DFT results

RbMn<sub>3</sub>CrO<sub>8</sub> (space group R-3m) | r²SCAN+rVV10 | maximum atomic magnetic moment μ<sub>max</sub> 2.56 μ_B | magnetization 0.00 T | energy gain of the FM state over the most stable alternative spin configuration -5 meV per magnetic atom
LiMnVO<sub>5</sub> (space group R3) | r²SCAN+U | ΔH<sub>f</sub> -2.15 eV atom⁻¹
TiCuSn (space group P6<sub>3</sub>mc) | PBE | magnetic moment per atom 0.00 μB per atom
PdRuF7 (space group P21/m) | r²SCAN+rVV10 | ΔH<sub>f</sub> -1.73 eV atom⁻¹
Na<sub>2</sub>H<sub>4</sub>TeO<sub>6</sub> (space group Fdd2) | r²SCAN+rVV10 | ΔH<sub>f</sub> -1.36 eV atom⁻¹
GdLuAl<sub>6</sub> (space group Fm-3m) | r²SCAN | K<sub>0</sub> 84 GPa
half-Heusler YPdBi | HSE06 | calculated direct gap E<sub>g</sub>^dir 0.42 eV [expt.: band gap 0.1 eV (4.6 K, scanning tunnelling spectroscopy)]
Na4IrO4 (space group Pmmm) | r²SCAN | ΔH<sub>f</sub> -1.22 eV atom⁻¹
RbLi₄F₅ (space group Amm2, No. 38) | PBE | magnetic moment per atom 0.00 μB per atom
Cd<sub>3</sub>Sb<sub>2</sub> (space group P2<sub>1</sub>/m) | r²SCAN+rVV10 | mass density 6.44 g/cm3 | decomposition energy ΔE<sub>d</sub> (compound minus competing phases) 17 meV per atom | cohesive energy per atom 1.96 eV atom⁻¹ [expt.: Cd3Sb2 (monoclinic): density 7.07 g/cm³]
Mn<sub>3</sub>B<sub>4</sub> (space group Immm) | r²SCAN | maximum atomic magnetic moment μ<sub>max</sub> 2.45 μ_B | magnetization 1.44 T | absolute value of the spin polarization at E<sub>F</sub> 14 % | energy gain of the FM state over the most stable alternative spin configuration 34 meV per magnetic atom [expt.: ordered moment 0.44 μB (orthorhombic, for Mn, 4.2 K, Mn II site)]
Cs<sub>2</sub>KAs (space group P4/mmm) | PBE | ΔH<sub>f</sub> -0.18 eV atom⁻¹
La<sub>3</sub>Mn<sub>2</sub>As<sub>2</sub>F<sub>7</sub> (space group Imm2) | r²SCAN+U | magnetic moment per atom 0.00 μB per atom
o-LuFeO<sub>3</sub> | a study of an altermagnet's splitting in HSE06 (with r²SCAN+U's k-mesh correction) (remark: from a coarse k-mesh) | average altermagnetic spin splitting (HSE06) 0.022 eV
K<sub>2</sub>Li<sub>4</sub>S<sub>3</sub> (space group I4/mmm) | r²SCAN | mass density 1.92 g/cm3 | cohesive energy per atom 3.32 eV atom⁻¹
Y<sub>3</sub>Au<sub>4</sub>In<sub>5</sub> (space group P-43m) | r²SCAN | ΔH<sub>f</sub> -0.66 eV atom⁻¹
alpha-Li<sub>3</sub>BO<sub>3</sub> | r²SCAN+rVV10 | mass density 2.22 g/cm3 | cohesive energy per atom 5.26 eV atom⁻¹
K<sub>2</sub>OsBr<sub>6</sub> (space group I4/mmm) | r²SCAN+rVV10 | mass density 4.63 g/cm3 | decomposition energy ΔE<sub>d</sub> (compound minus competing phases) -33 meV per atom | cohesive energy per atom 3.19 eV atom⁻¹
Li<sub>2</sub>CdO<sub>2</sub> (space group P-3m1) | r²SCAN+rVV10 | magnetic moment per atom 0.00 μB per atom
Rb<sub>2</sub>CuBeCl<sub>6</sub> (space group P2<sub>1</sub>/m) | r²SCAN+rVV10 | mass density 2.63 g/cm3 | decomposition energy ΔE<sub>d</sub> (compound minus competing phases) 89 meV per atom | cohesive energy per atom 3.40 eV atom⁻¹
XeO<sub>3</sub> (space group Pnma) | r²SCAN+D4 | mass density 4.09 g/cm3 | decomposition energy ΔE<sub>d</sub> (compound minus competing phases) 1098 meV per atom [expt.: XeO3 (solid, P212121): density 4.55 g/cm³]
NaAl(CN2)2 (space group R-3m) | HSE06 | volume per atom 10.7 A^3/atom
ReOCl3 (space group C2/m) | r²SCAN+rVV10 (remark: the magnetic order is undecided) | maximum atomic magnetic moment μ<sub>max</sub> 0.09 μ_B | magnetization 0.03 T | absolute value of the spin polarization at E<sub>F</sub> 10 % | energy gain of the FM state over the most stable alternative spin configuration 2 meV per magnetic atom
SrIBr (space group Pnma) | HSE06 | calculated direct gap E<sub>g</sub>^dir 4.57 eV [expt.: optical gap 5.7 eV (78 K)]
Na<sub>3</sub>Al<sub>5</sub>P<sub>6</sub> (space group P31m) | the RPA on the volume (on PBEsol's orbitals) | RPA equilibrium volume 20.58 A^3/atom
YPtSi<sub>2</sub> (space group Cmcm) | r²SCAN | mass density 7.82 g/cm3 | decomposition energy ΔE<sub>d</sub> (compound minus competing phases) 0 meV per atom | cohesive energy per atom 5.83 eV atom⁻¹ | total density of states (TDOS) at E<sub>F</sub> 0.30 per eV per atom
Rb2CaH4 (space group I4/mmm) | HSE06 | calculated direct gap E<sub>g</sub>^dir 4.42 eV
LuIrZn<sub>2</sub> (space group Fm-3m) | PBE | volume per atom 16.4 A^3/atom
Zr<sub>2</sub>TiPb (space group P4<sub>2</sub>/mmc) | PBE | magnetic moment per atom 0.13 μB per atom
haydeeite (Cu<sub>3</sub>Mg(OH)<sub>6</sub>Cl<sub>2</sub>) | r²SCAN+rVV10 (remark: the magnetic order is undecided) | maximum atomic magnetic moment μ<sub>max</sub> 0.70 μ_B | magnetization 0.18 T | energy gain of the FM state over the most stable alternative spin configuration 0.0 meV per magnetic atom
Sr<sub>2</sub>TaWO<sub>6</sub> (space group C2/m) | the learned potential PET-MAD, at its own relaxed structure and not DFT's | equilibrium volume predicted by a machine-learned interatomic potential 12.83 A^3/atom | MLIP formation energy (MLIP-relaxed structures) -2.883 eV atom⁻¹ | energy relative to competing phases from a machine-learning potential at its own optimized geometries 152 meV per atom
MnCs₃H₅ (space group I4/mcm) | r²SCAN | volume per atom 24.2 A^3/atom